{"formula": "Co3Fe2Mn", "sg": "P4/mmm", "case": "+1.2% (110) biaxial strain", "xc": "MEAM (force field)", "remark": "without LO-TO splitting", "highest optical phonon frequency at Γ [cm-1]": 280}
{"formula": "ordered Rb0.5Li0.5O3", "sg": "C2/m", "xc": "HSE06", "remark": "without LO-TO splitting", "highest optical phonon frequency at Γ [cm-1]": 1404}
{"formula": "antiperovskite CuMn3N", "sg": "Pm-3m", "xc": "MACE-MPA-0 (machine-learned potential)", "remark": "not the ground state; without LO-TO splitting", "highest optical phonon frequency at Γ [cm-1]": 645}
{"formula": "omega-phase Zr", "xc": "PBEsol", "remark": "without LO-TO splitting", "highest optical phonon frequency at Γ [cm-1]": 148}
{"formula": "Al2PAsO8", "sg": "Cmmm", "case": "+3.6% shear strain between [001] and [100]", "xc": "HSE06", "remark": "without LO-TO splitting", "highest optical phonon frequency at Γ [cm-1]": 915}
{"formula": "RhGaF6", "sg": "R-3", "case": "cell parameters taken from InRhF6", "xc": "PBEsol", "remark": "without LO-TO splitting", "highest optical phonon frequency at Γ [cm-1]": 591}
{"formula": "ordered WIn0.5Ga0.5O4", "sg": "Imm2", "case": "at p = 3 GPa", "xc": "MACE-MPA-0 (machine-learned potential)", "remark": "without LO-TO splitting", "highest optical phonon frequency at Γ [cm-1]": 736}
{"formula": "In5RuLa", "sg": "P4/mmm", "xc": "HSE06", "remark": "without LO-TO splitting", "highest optical phonon frequency at Γ [cm-1]": 192}
{"formula": "CuAlSe2", "sg": "R3m", "xc": "r2SCAN+D3(BJ)", "remark": "without LO-TO splitting", "highest optical phonon frequency at Γ [cm-1]": 438}
{"formula": "gamma′-AlNi3", "sg": "Pm-3m", "case": "-0.8% (001) biaxial strain", "xc": "PBEsol", "remark": "without LO-TO splitting", "highest optical phonon frequency at Γ [cm-1]": 349}
{"formula": "Ag2ScInS4", "sg": "I-4", "xc": "PBEsol", "remark": "without LO-TO splitting", "highest optical phonon frequency at Γ [cm-1]": 348}
{"formula": "SnSb2Te4", "sg": "R-3m", "case": "-2.4% (0001) biaxial strain", "xc": "LDA", "remark": "without LO-TO splitting", "highest optical phonon frequency at Γ [cm-1]": 172, "measured": "unstrained SnSb2Te4 (rhombohedral septuple-layer, R-3m): highest zone-centre phonon = 162.4 cm⁻¹ (single crystal, 300 K, Raman)"}
{"formula": "AlGeTe2", "sg": "R-3m", "case": "on the lattice of InGeTe2", "xc": "MACE-MPA-0 (machine-learned potential)", "remark": "without LO-TO splitting", "highest optical phonon frequency at Γ [cm-1]": 182}
{"formula": "ordered Rb2Sr2As0.5P0.5Bi", "sg": "I4mm", "xc": "MACE-MPA-0+D3(BJ) (machine-learned potential)", "remark": "without LO-TO splitting", "highest optical phonon frequency at Γ [cm-1]": 180}
{"formula": "Pb4CGe3", "sg": "P-4m2", "case": "-3% (001) biaxial strain", "xc": "PBEsol", "remark": "without LO-TO splitting", "highest optical phonon frequency at Γ [cm-1]": 400}
{"formula": "SnInSb2", "sg": "Cmmm", "xc": "HSE06", "remark": "without LO-TO splitting", "highest optical phonon frequency at Γ [cm-1]": 130}
{"formula": "YSeF", "sg": "P4/nmm", "xc": "SevenNet-l3i5 (machine-learned potential)", "remark": "without LO-TO splitting", "highest optical phonon frequency at Γ [cm-1]": 266}
{"formula": "cinnabar-type CdTe", "case": "biaxially strained by +2.4% in the (10-10) plane, cell otherwise fixed", "xc": "Stillinger-Weber (force field)", "remark": "without LO-TO splitting", "highest optical phonon frequency at Γ [cm-1]": 137, "measured": "unstrained CdTe (F-43m): highest zone-centre phonon = 141 cm⁻¹ (Raman scattering)"}
{"formula": "HfTe", "sg": "I4_1md", "xc": "r²SCAN", "remark": "without LO-TO splitting", "highest optical phonon frequency at Γ [cm-1]": 181}
{"formula": "PtCuCaSi2", "sg": "I-4m2", "case": "+2.4% (001) biaxial strain", "xc": "HSE06", "remark": "without LO-TO splitting", "highest optical phonon frequency at Γ [cm-1]": 386}
{"formula": "Ag4AuZr", "sg": "P6/mmm", "case": "cell parameters taken from ZrAuZn4", "xc": "PBEsol", "remark": "without LO-TO splitting", "highest optical phonon frequency at Γ [cm-1]": 289}
{"formula": "V2Pd8NiRu", "sg": "C2/m", "case": "+0.8% uniaxial strain along [010]", "xc": "PET-OMat-S (machine-learned potential)", "remark": "without LO-TO splitting", "highest optical phonon frequency at Γ [cm-1]": 230}
{"formula": "Hf3TiS8", "sg": "C2/m", "xc": "PET-OMAD-S (machine-learned potential)", "remark": "without LO-TO splitting", "highest optical phonon frequency at Γ [cm-1]": 405}
{"formula": "ordered Zn0.8Cd0.2S", "sg": "I-4m2", "xc": "PET-OMAD-S (machine-learned potential)", "remark": "without LO-TO splitting", "highest optical phonon frequency at Γ [cm-1]": 329}